- Ge3C in R-3m, (11-20) surface, 9.1 Å film: GGA-PBEsol work function 4.50 eV
- TiVAl2 in I4/mmm, (1 0 0) slab, 9.6 Å film: r²SCAN work function 4.22 eV
- PuRh3 in Pm-3m, (1 1 1) slab, 6.8 Å film: HSE work function 3.95 eV
- YbAu2 in I4/mmm, (1 1 0) slab, 7.8 Å film: HSE work function 3.44 eV
- La6Co2N in C2/m, (1 1 0) slab, 7.5 Å film: HSE work function 2.47 eV
- SrAgCu2Sb2 in P-3m1, (10-10) surface, 11.4 Å film: HISS work function 4.76 eV
- Mn2B in I4/mcm, (101) surface, 7.9 Å film: GGA-PBEsol (remark: doubtful) work function 4.24 eV
- Pd2PtSn2 in Cmc21, (100) surface, 6.5 Å film: r2SCAN+D3(BJ)-ATM work function 4.56 eV
- HfZrTi2Se8, Br_{Se} defect (next to 2 Ti and 1 Zr) in a sheet, 1 in 32: GGA-PBEsol work function 5.24 eV
- Rh2Cu5 in C2/c, (100) surface, 11.4 Å film: r²SCAN work function 4.51 eV
- TiNbCN in I41md, (110) surface, 7.7 Å film: GGA-PBEsol work function 3.56 eV
- CoPt2Ni in Pmm2, (110) surface, 4.3 Å film: r2SCAN+rVV10 work function 5.40 eV
- Pd2ZnIn2 in P4/mbm, (1 0 0) slab, 6.9 Å film: HSE work function 4.25 eV
- Hf2IrPd, (001) film, about 9 Å thick (on the ordered crystal's own axes): BEEF-vdW work function 4.28 eV
- ordered Hf0.75Zr0.25C in P4/mmm, (1 1 0) slab, 6.9 Å film: r²SCAN work function 3.77 eV
- AgCu2 in P3112, (0001) slab, 13.0 Å film: r²SCAN (remark: doubtful) work function 4.64 eV
- MnP-type iridium monosilicide, (0 1 0) slab, 6.5 Å film: LDA work function 4.86 eV; vs expt.: IrSi (Pnma): work function = 5.08 eV (photoemission in UHV)
- Ba2SrMg in P4mm, (1 1 0) slab, 6.0 Å film: GGA-PBEsol work function 2.50 eV
- V2Pd3 in Cmcm, (0 0 1) slab, 8.7 Å film: r²SCAN work function 4.74 eV
- CaIrGaAl in R3m, (11-20) surface, 12.8 Å film: HSE work function 4.09 eV
- PdPtGe in I-4m2, (100) surface, 7.9 Å film: GGA-PBEsol work function 4.96 eV
- Nb2TiMoC4 in I-4m2, (1 0 0) slab, 6.6 Å film: r2SCAN+D3(BJ)-ATM work function 3.66 eV
- Ni6Zn2Ge, (10-10)-cut slab, about 12 Å thick (on the ordered crystal's own axes), with Au for the outermost Ni: GGA-PBEsol work function 5.17 eV
- SrSn2Ge2 in P-3m1, (10-11) surface, 10.6 Å film: HSE12s+SOC work function 3.99 eV
- Co4Ni in Immm, (0 1 0) slab, 7.0 Å film: HSE (remark: doubtful: the cells may be in different spin or electronic states, so their differences needn't come from the stated change) work function 4.01 eV
- HfNb5C4 in C2/m, (1 0 0) slab, 19.9 Å film: r²SCAN work function 4.24 eV
- Sr2PdGa10 in I4/mmm, (1 0 1) slab, 8.6 Å film: vdW-DF2 work function 3.87 eV
- Zr4NiAg in P4/mcc, (101) surface, 8.2 Å film: BEEF-vdW work function 3.69 eV
- MgSc3In2, (110) film, about 8 Å thick, with Al for the outermost In: HSE work function 3.86 eV
- MgB4 in Pnma, (001) surface, 14.8 Å film: LDA work function 3.91 eV
- VCo4Al5 in P4/mmm, (101) surface, 8.3 Å film: r²SCAN (remark: doubtful) work function 4.16 eV
- NbSn2 in I4/mmm, (1 0 0) slab, 9.1 Å film: GGA-PBEsol work function 4.36 eV